crystal; space group; case; functional; remark; result; experiment
SnGe7Si4; P1, triclinic; biaxial ε∥ = -0.8%, (001) plane; r²SCAN; -; lowest zone-center optical phonon frequency (negative if imaginary) 67.98 1/cm; -
Ru2LuB2; I4/mmm, tetragonal; -; GGA-PBEsol; without LO-TO splitting; highest optical phonon frequency at Γ 569 1/cm; -
Pb2Fe2OS2F2; I4/mmm; at 2 GPa; PET-OMat-S (machine-learned potential); -; volume 16.8 Å³/atom; -
Nb2Fe3Co; R-3m; -; AM05; -; "N(E) within ~0.2 eV of EF 1.250 states/eV per atom; spin polarisation in the vicinity of the Fermi level 12.29 %; maximum atom-resolved spin moment 0.980 μ_B"; -
Y4Se3S3; Pmc21; -; GGA-PBEsol; -; computed direct gap Eg,dir 0.544 eV; -
ZnCu4Er; F-43m, cubic; -; GGA-PBEsol; -; volume 14.1 Å³/atom; -
IrPdSi2; Pmc21; -; PET-OMat-S (machine-learned potential); -; compression modulus 177 GPa; -
Al2AuAgO4; P-6m2, hexagonal; -; PBEsol+D3; -; formation energy -2.13 eV per atom; -
InNaRb2I4; P2/m, monoclinic; -; HSE; -; computed Eg 3.50 eV; -
AlAgIrMg; F-43m, cubic; -; MACE-MPA-0 (machine-learned potential); -; "polycrystalline P-wave velocity 4.420 km s⁻¹; transverse elastic wave velocity in the polycrystal 2.121 km s⁻¹; Debye temperature ΘD from the average sound velocity 284.9 K"; -
HfMgN2; R-3m, rhombohedral; -; PET-MAD-S 1.6 (machine-learned potential); -; volume 11.2 Å³/atom; -
PbSe; F-43m, cubic; -; N12-SX; -; computed Eg 1.15 eV; PbSe (Fm-3m): band gap = 0.27 eV (approximate)
AgNCO; Cmcm; +2% biaxial strain in the (100) plane; MACE-MPA-0+D3(BJ) (machine-learned potential); "doubtful: it relaxed to a cell whose proportions differ from the given one's by over 8%; without LO-TO splitting"; highest optical phonon frequency at Γ 2021 1/cm; -
wurtzite BeTe; -; at a pressure of 1 GPa; r²SCAN; without LO-TO splitting; highest optical phonon frequency at Γ 512 1/cm; BeTe (F-43m): highest zone-centre phonon = 461 cm⁻¹ (film, Raman scattering)
LiAuO2; Cmcm; -; AK13; -; computed direct gap Eg,dir 2.040 eV; -
WAs2; P6_422, hexagonal; -; GW (G0W0 from PBEsol); -; N(E) within ~0.2 eV of EF 0.482 states/eV per atom; -